Computed values

## ordered Bi2Te1.5S1.5, two-dimensional (2D) nanosheet
GGA-PBE results
heat of formation: -0.25 eV/atom

## GeSi5N8 (Pm)
HSE06 results
calculated maximum gap around the Fermi energy: 5.389 eV
calculated energy separation between the highest filled and lowest empty states: 5.389 eV

## tetragonal Na3Cl2Br (I4/mmm, No. 139), neutral V_Cl, cell size N_atoms = 30
r²SCAN results
M_tot per cell: 1.001 μB
largest local magnetic moment (spin contribution): 0.015 μB

## tetragonal CaPd2As2 (I4/mmm, No. 139), (100)-oriented surface, thickness t = 6.4 Å
GGA-PBEsol results
remark: doubtful
work function φ: 4.07 eV

## monoclinic SbGa2AlP4 (C2, No. 5)
PET-OMAD-S (machine-learned potential) results
cell volume per atom: 21.0 A^3/atom

## Heusler LiAg2Sn (Fm-3m), neutral Sn-on-Ag antisite, 32-atom cell
GGA-PBEsol results
DOS within ~0.4 eV of EF: 0.231 states/eV per atom

## trigonal HfSiC2 (P3m1, No. 156), Nb_Hf (site 3 of 3), 1-in-12 replacement
GGA-PBEsol results
a: 3.288 Å
c lattice constant: 16.50 Å
mean dopant–neighbour distance over the 4 closest atoms: 2.038 Å
ΔV_atom/V_atom: -0.484 %

## TiO2 (P42/nmc)
HSE06 results
calculated band gap: 4.02 eV
observed: TiO2 (phase not stated): band gap 3.05 eV (above 800 K)

## B3SbAs2 (Imm2), (010) surface, 20.9 Å film
r²SCAN results
E_surf: 1.62 J/m^2

## monoclinic Ga6P5As (C2, No. 5)
HSE06@PBE results
calculated direct band gap: 2.142 eV

## orthorhombic ordered Zr0.5Ti0.5O2 (Pmma, No. 51)
r²SCAN results
cell volume per atom: 12.9 A^3/atom

## fcc elemental cadmium, (001)-oriented surface, thickness t = 6.8 Å
PBE+SOC results
calculated band gap: 0.00 eV
observed: bulk Cd (phase not stated): band gap 0 eV (metallic, no gap)

## delta-AuSn (P63/mmc)
GGA-PBEsol results
heat of formation: -0.21 eV/atom
observed: formation enthalpy -30.5 kJ/mol, or -0.158 eV/atom (hexagonal, 298 K)

## trigonal HfTa2O6 (P-3m1, No. 164), (11-20)-oriented surface, thickness t = 7.2 Å
GGA-PBEsol results
E_surf: 0.69 J/m^2

## cubic ordered Al0.75Ga0.25Sb (P-43m, No. 215), neutral Sb_Al, pure-element reservoirs, 32-atom supercell
SevenNet-l3i5 (machine-learned potential) results
defect formation energy: 1.36 eV

## hexagonal close-packed palladium, neutral N_i, pure-element reservoirs, 36-atom supercell
GGA-PBEsol results
defect formation energy: 0.77 eV

## fcc cobalt metal, (110)-oriented surface, thickness t = 10.0 Å
CHGNet 0.3.0 (machine-learned potential) results
E_surf: 1.70 J/m^2
observed: Co (Fm-3m): mean surface energy 1.95 J/m² (solid-vapour, near melting point)

## TiVSiGe (Cm)
LDA results
remark: doubtful: it includes the strain energy of another functional's geometry
heat of formation: -0.41 eV/atom

## rhombohedral ordered LiTa0.5Nb0.5O3 (R3, No. 146)
GGA-PBEsol results
a: 5.138 Å
c lattice constant: 13.79 Å
volumetric mass density: 6.062 g/cm3
nearest-neighbor distance averaged over all atoms: 1.932 Å
mean bond length at the Li site for 6-fold coordination: 2.152 Å

## ZnCdSn2O6 (Cm)
MACE-MPA-0 (machine-learned potential) results
heat of formation: -1.60 eV/atom

## tetragonal V2CoNiGe2 (P-4m2, No. 115)
BLYP results
calculated band gap: 0.00 eV

## trigonal SnSSe (P3m1, No. 156), Al_Sn (next to 6 S), 1-in-8 replacement
r2SCAN+rVV10 results
a: 3.738 Å
c lattice constant: 11.73 Å
mean dopant–neighbour distance over the 6 closest atoms: 2.486 Å
ΔV_atom/V_atom: -4.382 %

## WMoS2Se2 (Cm)
HSE06@PBE results
calculated band gap: 1.24 eV
observed: WMoS2Se2 (alloy, P63/mmc): optical gap 1.74 eV (nanostructure, UV-Vis absorbance)

## trigonal SrAl2Si2 (P-3m1, No. 164), neutral N_i, pure-element reservoirs, 45-atom supercell
r²SCAN results
remark: doubtful: it includes the strain energy of another functional's geometry
defect formation energy: -0.31 eV

## Li4PH (I41/a), (001) surface, 15.1 Å film
HSE06@PBE results
calculated band gap: 2.05 eV

## trigonal Ba3HfTi2O9 (P-3m1, No. 164)
WC results
remark: doubtful: it includes the strain energy of another functional's geometry
heat of formation: -3.26 eV/atom

## hexagonal FeCo2 (P-6m2, No. 187)
rev-vdW-DF2 results
DOS within ~0.2 eV of EF: 1.576 states/eV per atom
spin polarization near EF: 16.26 %
largest local magnetic moment (spin contribution): 1.567 μB

## orthorhombic FeNiB2 (Pmc21, No. 26), (010)-oriented surface, thickness t = 11.7 Å
GGA-PBE results
remark: doubtful: it includes the strain energy of another functional's geometry
E_surf: 2.75 J/m^2

## La2FeAlO6 (R-3), neutral Al vacancy, 40-atom cell, from the pure elements
GGA-PBEsol results
remark: not the ground state; doubtful: it includes the strain energy of another functional's geometry
defect formation energy: 6.47 eV

## cubic palladium diselenide (Pa-3, No. 205), Sb_Se, 1-in-16 replacement
GGA-PBEsol results
DOS within ~0.4 eV of EF: 0.554 states/eV per atom

## trigonal ordered In0.5Ga0.5P0.5As0.5 (P3m1, No. 156)
GGA-PBEsol results
calculated energy separation between the highest filled and lowest empty states: 0.000 eV

## ordered GeS0.5Se0.5, In_Ge (next to 2 S and 1 Se) in a sheet, 1-in-16 replacement
GGA-PBEsol results
remark: doubtful
work function φ: 4.39 eV